{"formula": "MnCr₂Se₄", "sg": "C2/m, no. 12", "xc": "GGA-PBEsol", "volume per atom [Å³/atom]": 18.6}
{"formula": "Pt₄SiGe₃", "sg": "Pm, no. 6", "case": "(001) biaxial strain, ε = +1%", "xc": "r²SCAN", "cell parameter a [Å]": 5.804, "length of lattice vector b [Å]": 3.712, "length of lattice vector c [Å]": 6.040, "density [g/cc]": 13.10, "⟨dNN⟩ [Å]": 2.465, "minimum first-shell coordination distance d_min of Pt [Å]": 2.395}
{"formula": "BiSbSeTe₂", "sg": "P2₁/m, no. 11", "case": "(010) biaxial strain, ε = +1.6%", "xc": "PBEsol+D3(BJ)", "remark": "doubtful: the gap is so narrow that the bands may be crossed or inverted", "theoretical energy band gap [eV]": 0.05}
{"formula": "SnSSe", "sg": "C2/m, no. 12", "xc": "PBE+D3(BJ)", "density [g/cc]": 5.252, "⟨dNN⟩ [Å]": 2.636, "cell parameter a [Å]": 13.49, "length of lattice vector b [Å]": 3.756, "length of lattice vector c [Å]": 6.491, "conventional unit cell angle β [degrees]": 117.9}
{"formula": "NaCl-type LaAs", "case": "at p = 2 GPa", "xc": "GGA-PBEsol", "cell parameter a [Å]": 6.059, "density [g/cc]": 6.385, "⟨dNN⟩ [Å]": 3.030, "minimum first-shell coordination distance d_min of La [Å]": 3.030, "maximum first-shell bond length around lanthanum [Å]": 3.030, "volume change [%]": -2.609, "observed": "LaAs (rock salt, Fm-3m) at ambient pressure: a = 6.14 Å"}
{"formula": "SiPbN₂F₂", "sg": "Cmmm, no. 65", "case": "at p = 5 GPa", "xc": "GGA-PBEsol", "remark": "doubtful", "minimum first-shell coordination distance d_min of Pb [Å]": 2.000, "maximum first-shell bond length around lead [Å]": 2.000}
{"formula": "BaSrHf2O6", "sg": "Fm-3m", "case": "+0.5% biaxial strain in the (111) plane", "xc": "PET-MAD-S 1.6 (machine-learned potential)", "energy relative to the unstrained structure [meV per atom]": 0.701, "mean biaxial stress (tension positive) [GPa]": 1.559}
{"formula": "Co₂Ni₃Si₁₀", "sg": "C2/m, no. 12", "case": "(001) biaxial strain, ε = -1%", "xc": "PET-OMat-S (machine-learned potential)", "volume per atom [Å³/atom]": 12.9}
{"formula": "K2PdF6", "sg": "Fm-3m", "xc": "r²SCAN", "ΔEf [eV per atom]": -2.34, "observed": "K2PdF6 (P-3m1): formation enthalpy = -2040 kJ/mol (at 298 K, by solution calorimetry)"}
{"formula": "CaLi₅", "sg": "P6/mmm, no. 191", "xc": "SevenNet-0 (machine-learned potential)", "ΔEf [eV per atom]": 0.02}
{"formula": "Mg2Cd2Zn3Se7", "sg": "R3m", "xc": "SevenNet-0+D3(BJ) (machine-learned potential)", "Hill shear modulus [GPa]": 15.48, "isotropic Young's modulus in the Voigt–Reuss–Hill (VRH) scheme [GPa]": 42.40, "C11 [GPa]": 78.07, "C12 [GPa]": 42.32, "C13 [GPa]": 38.77, "C33 [GPa]": 92.01}
{"formula": "K₂ClBr", "sg": "R3̄m, no. 166", "case": "(0001) biaxial strain, ε = -3%", "xc": "MACE-MPA-0+D3(BJ) (machine-learned potential)", "energy relative to the unstrained structure [meV per atom]": 4.783, "mean biaxial stress (tension positive) [GPa]": -0.794}
{"formula": "WMoTe₄", "case": "nanosheet", "xc": "GLLB-SC", "hole effective mass (harmonic mean over directions) [m_0]": 0.485}
{"formula": "LaCuS₂", "sg": "P2₁/c, no. 14", "xc": "GGA-PBEsol", "hole effective mass (harmonic mean over directions) [m_0]": 0.452}
{"formula": "Ga₆Te₃Se₂S", "case": "nanosheet, uniaxially strained by +1.5% along a shortest lattice vector", "xc": "GGA-PBE", "remark": "doubtful", "EA [eV]": 4.50}
{"formula": "GaSb", "case": "keeping the InSb lattice", "xc": "PET-MAD-S 1.6 (machine-learned potential)", "isotropic aggregate VP [km s⁻¹]": 3.568, "transverse acoustic velocity vT in polycrystalline form [km s⁻¹]": 2.359, "Debye temperature from elastic wave velocities [K]": 235.1, "observed": "unstrained GaSb (zincblende, F-43m): Debye temperature = 266 K (300 K)"}